Simulation summary

## Na2RuI6 (R-3)
r²SCAN+rVV10 results
lowest optical phonon frequency at Γ (imaginary shown as negative): 31.83 cm-1

## Li3In (Fm-3m), at 3 GPa
HSEsol results
lowest optical phonon frequency at Γ (imaginary shown as negative): 235.2 cm-1

## MoPt (Pmma), -2.4% biaxial strain in the (010) plane
HSE06 results
lowest optical phonon frequency at Γ (imaginary shown as negative): 102.3 cm-1

## ordered HfSe1.5Te0.5 (P3m1), ε_[1-100] = -0.75%, uniaxial
rVV10 results
lowest optical phonon frequency at Γ (imaginary shown as negative): 20.56 cm-1

## lead dioxide (Pnma)
PBEsol results
lowest optical phonon frequency at Γ (imaginary shown as negative): 49.72 cm-1

## W2Ni (I4/mcm)
PBEsol results
lowest optical phonon frequency at Γ (imaginary shown as negative): 92.15 cm-1

## ordered Hg0.5Zn0.5Se (P-4m2), at 4.5 GPa
PBEsol results
lowest optical phonon frequency at Γ (imaginary shown as negative): 23.41 cm-1

## HfPdAgGa (F-43m)
MACE-MPA-0 (machine-learned potential) results
lowest optical phonon frequency at Γ (imaginary shown as negative): 96.30 cm-1

## wurtzite cadmium telluride (P63mc)
PET-OMAD-S (machine-learned potential) results
lowest optical phonon frequency at Γ (imaginary shown as negative): 27.23 cm-1
lattice thermal conductivity (κ_xx + κ_yy + κ_zz)/3 at 300 K: 5.123 W/(m K)
κ_L perpendicular to c at 300 K: 4.838 W/(m K)
c-axis κ_lat at 300 K: 5.694 W/(m K)
direction-averaged lattice contribution to the thermal conductivity at 300 K with every element isotopically pure: 5.212 W/(m K)
measured: CdTe (F-43m): thermal conductivity 7.5 W/(m K) (300 K); CdTe (zincblende, F-43m): thermal conductivity 0.06 W/(cm K)

## ordered Mg0.6Zn0.4O (C2/m), -0.75% (010) biaxial strain
MACE-MPA-0 (machine-learned potential) results
lowest optical phonon frequency at Γ (imaginary shown as negative): 130.4 cm-1

## Cs2ZnF5 (P4/mmm), -1% biaxial strain in the (001) plane
PBEsol results
lowest optical phonon frequency at Γ (imaginary shown as negative): 55.61 cm-1

## LaPd5P (P4/mmm)
PET-OMat-S (machine-learned potential) results
lowest optical phonon frequency at Γ (imaginary shown as negative): 71.95 cm-1

## Ba2Ta2O7 (Imma)
r²SCAN results
lowest optical phonon frequency at Γ (imaginary shown as negative): -34.96 cm-1

## In5N2P2As (R3m), +2.4% biaxial strain in the (0001) plane
r²SCAN results
lowest optical phonon frequency at Γ (imaginary shown as negative): 35.33 cm-1

## ScCo3B2 (P6/mmm), under uniaxial strain of +3% in the [11-20] direction, other dimensions fixed
PBEsol results
lowest optical phonon frequency at Γ (imaginary shown as negative): 147.5 cm-1

## HfIrCuIn (F-43m)
HSE06 results
lowest optical phonon frequency at Γ (imaginary shown as negative): 89.93 cm-1